First-principles data

Within PET-OMat-S (machine-learned potential), Mg3ZnZr4Bi4 [I4mm] (remark: without LO-TO splitting) is found to have a maximum zone-center phonon frequency (no LO-TO splitting) of 231 1/cm.
AlS [P63/mmc] (at 1.5 GPa) was studied in rVV10 (remark: without LO-TO splitting), where its maximum zone-center phonon frequency (no LO-TO splitting) equals 490 1/cm.
MgCdHgSe$_{3}$ [P$\bar{4}$m2] was studied in PET-OMAD-S (machine-learned potential) (remark: without LO-TO splitting), where its maximum zone-center phonon frequency (no LO-TO splitting) equals 299 1/cm.
Within r2SCAN+D3(BJ)-ATM, Ba$_{2}$SrCl$_{6}$ [P$\bar{6}$2m] ([1$\bar{1}$00]–[0001] shear strain: +3%) (remark: without LO-TO splitting) is found to have a maximum zone-center phonon frequency (no LO-TO splitting) of 234 1/cm.
Pb$_{2}$Sn$_{2}$Se$_{2}$TeS [Cm] (+0.8% [010] uniaxial strain) was studied in PBEsol (remark: doubtful: this method may have relaxed the cell to another structure than the given one; without LO-TO splitting), where its maximum zone-center phonon frequency (no LO-TO splitting) equals 168 1/cm.
Sr2ZnO2Cl2 [C2/m] was studied in PBEsol (remark: without LO-TO splitting), where its maximum zone-center phonon frequency (no LO-TO splitting) equals 711 1/cm.
GaAlB$_{3}$N$_{5}$ [R3m] was studied in r²SCAN (remark: without LO-TO splitting), where its maximum zone-center phonon frequency (no LO-TO splitting) equals 1238 1/cm.
Within r2SCAN+D4, lithium hydride [R3m] (remark: without LO-TO splitting) is found to have a maximum zone-center phonon frequency (no LO-TO splitting) of 1170 1/cm. Measurements on LiH (Fm-3m) find a highest zone-centre phonon of 592 cm⁻¹ (zone-centre TO phonon).
Ir$_{3}$Mg [Cmmm] was studied in PET-MAD-S 1.6 (machine-learned potential) (remark: without LO-TO splitting), where its maximum zone-center phonon frequency (no LO-TO splitting) equals 305 1/cm.
Within r²SCAN, LiHg$_{2}$BSe$_{4}$ [I$\bar{4}$] (-1.5% biaxial strain parallel to (001)) (remark: without LO-TO splitting) is found to have a maximum zone-center phonon frequency (no LO-TO splitting) of 568 1/cm.
LiScSTe [Cc] was studied in PBEsol (remark: without LO-TO splitting), where its maximum zone-center phonon frequency (no LO-TO splitting) equals 349 1/cm.
Within LDA, Mg2C3 [Pnnm] (remark: without LO-TO splitting) is found to have a maximum zone-center phonon frequency (no LO-TO splitting) of 1779 1/cm.
Nb4MoAl [P4/mmm] was studied in HSE06 (remark: without LO-TO splitting), where its maximum zone-center phonon frequency (no LO-TO splitting) equals 329 1/cm.
Within HSE06, LaZn$_{2}$Al$_{2}$ [P4/mmm] (remark: without LO-TO splitting) is found to have a maximum zone-center phonon frequency (no LO-TO splitting) of 296 1/cm.
Within r²SCAN, CdSn$_{2}$As$_{2}$ [R$\bar{3}$m] (remark: without LO-TO splitting) is found to have a maximum zone-center phonon frequency (no LO-TO splitting) of 184 1/cm.
SrPdZn3 [I4mm] was studied in PET-OMat-S (machine-learned potential) (remark: without LO-TO splitting), where its maximum zone-center phonon frequency (no LO-TO splitting) equals 176 1/cm.